Calculations on Cs [Im-3m, no. 229] with revPBE yield a cell length a of 6.373 Å. In experiments on it, a = 6.067 Å (78 K, diffraction). With r2SCAN+D4, we obtain for tetragonal zircon VBiO4 a cell length a of 7.279 Å and a lattice parameter c of 6.435 Å. Experiment gives it a = 7.303, c = 6.458 Å (dreyerite, zircon type).